Simulation summary

With BLYP, we obtain for the Ru-In-Al compound Ru5InAl4 in P4/mmm, No. 123 (remark: doubtful: it includes the strain energy of another functional's geometry) a heat of formation of -0.44 eV atom⁻¹.
Calculations on the potassium mercury titanium selenide K2HgTiSe4 in I-42m, No. 121 with LDA yield a heat of formation of -0.97 eV atom⁻¹.
With LDA, we obtain for C4H10N2O4 in P21/c (remark: doubtful: it includes the strain energy of another functional's geometry) a heat of formation of -0.84 eV atom⁻¹. When it is measured, the formation enthalpy is -528.4 kJ/mol for C2H5NO2, or -0.5476 eV/atom (298.15 K, Active Thermochemical Tables evaluation).
Calculations on the Ta-W-Al compound Ta2WAl in P4/mmm, No. 123 with HSE06 yield a heat of formation of -0.18 eV atom⁻¹.
With PBEsol, we obtain for the chromium nickel phosphide CrNi5P in P4/mmm, No. 123 a heat of formation of -0.24 eV atom⁻¹.
Calculations on the Mn-Pt-Ni compound Mn2Pt3Ni2 in R3m, No. 160 with MACE-MPA-0 (machine-learned potential) yield a heat of formation of -0.08 eV atom⁻¹.
Calculations on Li9NTe3 in Pm-3m, No. 221 with LAK yield a heat of formation of -0.85 eV atom⁻¹.
With SCAN, we obtain for VCr2B4 in Immm (remark: doubtful: it includes the strain energy of another functional's geometry) a heat of formation of -0.59 eV atom⁻¹.
With LDA, we obtain for the Zr-Pd-Au-Al compound Zr2PdAu3Al2 in P3m1, No. 156 (remark: doubtful: it includes the strain energy of another functional's geometry) a heat of formation of -0.69 eV atom⁻¹.
With PET-OMat-S (machine-learned potential), we obtain for Mg2HgZnS4 in R3m (R3m order with 30% unlike pairs) a heat of formation of -0.93 eV atom⁻¹.
With PBEsol, we obtain for the barium lanthanum iron oxide BaLaFeO4 in I4mm, No. 107 (remark: doubtful) a heat of formation of -2.58 eV atom⁻¹.
With PBEsol, we obtain for In3Al2Sb5 in R3m a heat of formation of -0.07 eV atom⁻¹.